First-principles data

When the (11-20) surface of Li2TaNbO6 in R-3, No. 148 (d_slab = 10.4 Å) is calculated with HSE06@PBE (remark: doubtful: the cells may differ in a second way, such as a distortion that only some of them made, so their differences needn't come from the stated change), the theoretical energy gap is 5.14 eV.
We ran HSE on neutral Mg_{Ti} in Mg2TiGeO6 in R3, No. 146 (supercell size: 40 atoms) and found that its theoretical largest eigenvalue gap in the neighborhood of the Fermi level is 4.113 eV, its theoretical E_LUMO − E_HOMO is 0.000 eV, its M_tot per cell is 2 μB and its maximum local spin moment is 0.279 μB.
When the (11-20) surface of CdHgTe2 in P3m1 (6.9 Å film) is calculated with GGA-PBEsol, the EA is 3.85 eV.
We ran DFT-LDA on a 2D sheet of InGaSe3 in R3m, No. 160 (3 layers thick) and found that its N(E) within ~0.2 eV of EF is 0.069 states/eV per atom.
When MnP-type nickel monogermanide is calculated with DFT-LDA, the atomic volume is 12.8 Å³ per atom. Measurements on it find a volume of 13.40 Å³/atom (diffraction).
When LaRhGe3 in I4mm, No. 107 is calculated with revPBE, the theoretical energy gap is 0.00 eV. Experiment gives it a band gap of 0 eV (a metal, no gap).
We ran GGA-PBEsol on the (11-20) surface of 2H-CuInO2 in P63/mmc (5.0 Å film) and found that its ionisation energy is 4.66 eV.
We ran RPBE on P_{O} (next to 2 Zr) in Ba2HfZrO6 in P4/mmm, No. 123 (on 1 of 18 sublattice sites) and found that its M_tot per cell is 1 μB and its maximum local spin moment is 0.668 μB.
We ran GGA-PBEsol on cubic spinel cadmium indium oxide and found that its lattice parameter a is 9.209 Å, its volumetric mass density is 6.908 g/cm³, its mean NN distance is 2.191 Å and its mean Cd–neighbor distance (4 nearest neighbors) is 2.200 Å. Experimentally, CdIn2O4 (Fd-3m) has a = 9.115 Å (spinel) and a density of 6.92 g/cm³ (spinel, powder).
We ran WC on Nb_{Hf} (4-fold site) in Hf2IrAgSn2 in R3m, No. 160 (on 1 of 8 sublattice sites) (remark: doubtful: the moment doesn't fit the electron count, so bands are partly filled on this k-mesh) and found that its M_tot per cell is 0.521 μB and its maximum local spin moment is 0.377 μB.
We ran r²SCAN on the (010) surface of IrPtGe2 in Pmn21, No. 31 (d_slab = 11.0 Å) and found that its work function is 4.93 eV.
When the (010) surface of Mg4SeTe3 in Cm, No. 8 (d_slab = 4.5 Å) is calculated with DFT-LDA, the theoretical minimum direct band gap is 3.029 eV.